| formula | system | theory | calculated energy gap [eV] | lab value |
|---|---|---|---|---|
| anatase TiO2 | under biaxial strain of -1% in the (001) plane | LDA | 2.13 | unstrained TiO2 (anatase, I41/amd): band gap = 3.2 eV |